Crystal  Symmetry  System  Functional  Result  lab value
1T-hafnium disulfide  -  -  PET-OMAD-S+D3(BJ) (machine-learned potential)  Tr(κ$_{L}$)/3 at room temperature 12.28 W/m·K; κ$_{ph}$(300 K) perpendicular to the c axis 16.50 W/m·K; c-axis lattice thermal conductivity at room temperature 3.844 W/m·K; isotropic average of the lattice thermal conductivity tensor at room temperature in the absence of isotopic disorder 12.39 W/m·K  -
CdI2-type tin diselenide  -  pressurized to 1 GPa  PET-MAD-S 1.6+D3(BJ) (machine-learned potential)  Tr(κ$_{L}$)/3 at room temperature 5.899 W/m·K; κ$_{ph}$(300 K) perpendicular to the c axis 7.977 W/m·K; c-axis lattice thermal conductivity at room temperature 1.745 W/m·K; isotropic average of the lattice thermal conductivity tensor at room temperature in the absence of isotopic disorder 6.013 W/m·K  SnSe2 (P-3m1) at ambient pressure: thermal conductivity = 0.9 W/(m K) (single crystal, along c, 300 K, laser flash), thermal conductivity = 6.9 W/(m K) (single crystal, in the basal plane, 300 K, laser flash)
diamond-cubic germanium  -  -  r2SCAN  Tr(κ$_{L}$)/3 at room temperature 61.58 W/m·K; isotropic average of the lattice thermal conductivity tensor at room temperature in the absence of isotopic disorder 69.86 W/m·K  thermal conductivity = 60 W/(m K) (300 K, handbook value)
YBi$_{2}$O$_{4}$Br  P4/mmm  -  PET-MAD-S 1.6 (machine-learned potential)  Tr(κ$_{L}$)/3 at room temperature 6.897 W/m·K; κ$_{ph}$(300 K) perpendicular to the c axis 9.517 W/m·K; c-axis lattice thermal conductivity at room temperature 1.657 W/m·K; isotropic average of the lattice thermal conductivity tensor at room temperature in the absence of isotopic disorder 6.927 W/m·K  -
NaCl-type barium telluride  -  -  PET-OMAD-S (machine-learned potential)  Tr(κ$_{L}$)/3 at room temperature 6.289 W/m·K; isotropic average of the lattice thermal conductivity tensor at room temperature in the absence of isotopic disorder 6.403 W/m·K  -
SnSi$_{5}$  I-4m2  pressurized to 3 GPa  PET-OMAD-S (machine-learned potential)  Tr(κ$_{L}$)/3 at room temperature 26.40 W/m·K; κ$_{ph}$(300 K) perpendicular to the c axis 31.13 W/m·K; isotropic average of the lattice thermal conductivity tensor at room temperature in the absence of isotopic disorder 28.06 W/m·K  -
zinc-blende ZnS  F-43m  -2% (111) biaxial strain  PET-MAD-S 1.6 (machine-learned potential)  Tr(κ$_{L}$)/3 at room temperature 47.23 W/m·K; κ$_{ph}$(300 K) perpendicular to the c axis 44.17 W/m·K; c-axis lattice thermal conductivity at room temperature 53.33 W/m·K; isotropic average of the lattice thermal conductivity tensor at room temperature in the absence of isotopic disorder 56.08 W/m·K  ZnS (cubic, F-43m): thermal conductivity = 27 W/(m K) (single crystal, undoped); unstrained ZnS (zincblende, F-43m): thermal conductivity = 0.26 W/(cm K) (300 K)
MgZnSSe  P63mc  -  r2SCAN  Tr(κ$_{L}$)/3 at room temperature 14.58 W/m·K; κ$_{ph}$(300 K) perpendicular to the c axis 16.57 W/m·K; c-axis lattice thermal conductivity at room temperature 10.60 W/m·K; isotropic average of the lattice thermal conductivity tensor at room temperature in the absence of isotopic disorder 15.28 W/m·K  -
InAl5Sb6  P3m1  -  PET-OMat-S (machine-learned potential)  Tr(κ$_{L}$)/3 at room temperature 13.17 W/m·K; κ$_{ph}$(300 K) perpendicular to the c axis 15.34 W/m·K; c-axis lattice thermal conductivity at room temperature 8.832 W/m·K; isotropic average of the lattice thermal conductivity tensor at room temperature in the absence of isotopic disorder 13.36 W/m·K  -
diamond cubic silicon  -  -  PET-OMat-S (machine-learned potential)  Tr(κ$_{L}$)/3 at room temperature 150.9 W/m·K; isotropic average of the lattice thermal conductivity tensor at room temperature in the absence of isotopic disorder 160.0 W/m·K  thermal conductivity = 150 W/(m K) (diamond cubic, 300 K)
Zn2SSe  P3m1  at 2 GPa  PET-MAD-S 1.6+D3(BJ) (machine-learned potential)  Tr(κ$_{L}$)/3 at room temperature 19.66 W/m·K; κ$_{ph}$(300 K) perpendicular to the c axis 20.82 W/m·K; c-axis lattice thermal conductivity at room temperature 17.34 W/m·K; isotropic average of the lattice thermal conductivity tensor at room temperature in the absence of isotopic disorder 20.64 W/m·K  -
TlBiTe2  R3m  -  PET-MAD-S 1.6 (machine-learned potential)  Tr(κ$_{L}$)/3 at room temperature 0.661 W/m·K; κ$_{ph}$(300 K) perpendicular to the c axis 0.687 W/m·K; c-axis lattice thermal conductivity at room temperature 0.610 W/m·K; isotropic average of the lattice thermal conductivity tensor at room temperature in the absence of isotopic disorder 0.662 W/m·K  -
RbNaCdTe$_{2}$  I-4m2  -  r2SCAN  Tr(κ$_{L}$)/3 at room temperature 0.670 W/m·K; κ$_{ph}$(300 K) perpendicular to the c axis 0.808 W/m·K; c-axis lattice thermal conductivity at room temperature 0.394 W/m·K; isotropic average of the lattice thermal conductivity tensor at room temperature in the absence of isotopic disorder 0.673 W/m·K  -
beryllium oxide (BeO)  P6$_{3}$/m  -  PET-OMAD-S (machine-learned potential)  Tr(κ$_{L}$)/3 at room temperature 82.28 W/m·K; κ$_{ph}$(300 K) perpendicular to the c axis 55.95 W/m·K; c-axis lattice thermal conductivity at room temperature 134.9 W/m·K; isotropic average of the lattice thermal conductivity tensor at room temperature in the absence of isotopic disorder 82.52 W/m·K  BeO (P63mc): thermal conductivity = 209 W/(m K) (311 K), thermal conductivity = 270 W/(m K) (substrate ceramic); BeO (bromellite, P63mc): thermal conductivity = 370 W/(m K) (in the basal plane)
Zn3NF3  Pm-3m  -  r2SCAN  Tr(κ$_{L}$)/3 at room temperature 6.230 W/m·K; isotropic average of the lattice thermal conductivity tensor at room temperature in the absence of isotopic disorder 6.285 W/m·K  -
B$_{2}$PAs  P-4m2  -  PET-MAD-S 1.6 (machine-learned potential)  Tr(κ$_{L}$)/3 at room temperature 360.9 W/m·K; κ$_{ph}$(300 K) perpendicular to the c axis 384.2 W/m·K; c-axis lattice thermal conductivity at room temperature 314.3 W/m·K; isotropic average of the lattice thermal conductivity tensor at room temperature in the absence of isotopic disorder 380.9 W/m·K  -